Calculated properties

La2NiTiS5 (space group Cmc21) was studied in r2SCAN meta-GGA, where its density of electronic states at ε$_{F}$ equals 0.036 per eV per atom.

Nb$_{2}$VGa$_{2}$ (space group P4/mbm, no. 127) was studied in r2SCAN meta-GGA, where its imaginary part of the dielectric constant due to interband transitions at 3 eV equals 18 and its imaginary part of the dielectric constant due to interband transitions at 5 eV equals 11.

Measurements on Al2Si2O5(OH)4 (P1) find a Debye temperature of 500 K (powder, calorimetric, adiabatic calorimetry). Measurements on Al2Si2O5(OH)4 (kaolinite, P1) find a longitudinal speed of sound of 5.51 km/s and a transverse speed of sound of 2.84 km/s. Within r²SCAN+rVV10, Al$_{2}$Si$_{2}$O$_{5}$(OH)$_{4}$ (space group Cc, no. 9) is found to have a Pugh's ratio B/G of 2.31, a longitudinal sound velocity of 5.87 km/s, a transverse wave speed c$_{T}$ of 3.08 km/s, a Debye velocity of 3.44 km/s, a Θ$_{D}$ of 484 K and an amorphous limit of the lattice thermal conductivity of 1.5 W/m·K.

Co$_{2}$AlSi (space group P4/mmm, no. 123) was studied in r2SCAN meta-GGA, where its mean atoms-in-molecules (AIM) charge on Co equals -1.16 e, its mean atoms-in-molecules (AIM) charge on Al equals 2.20 e and its mean atoms-in-molecules (AIM) charge on Si equals 0.12 e.

Within r2SCAN meta-GGA, NiRhSi$_{2}$ (space group P4mm, no. 99) is found to have a spectral width of the hyperbolic regime of 0.00 eV and an average interband ε₂ between 800 and 2500 nm of 13.

Within r2SCAN meta-GGA, FePd$_{14}$Pt (space group Amm2, no. 38) is found to have a mean atomic volume of 14.9 Å³/atom.

La3HfBi5 (space group P63/mcm) was studied in r²SCAN+rVV10, where its density of electronic states at ε$_{F}$ equals 0.34 per eV per atom.

Within HSE06 hybrid DFT, Rb$_{2}$KPdF$_{6}$ (space group I4/m, no. 87) is found to have a calculated energy band gap of 3.05 eV.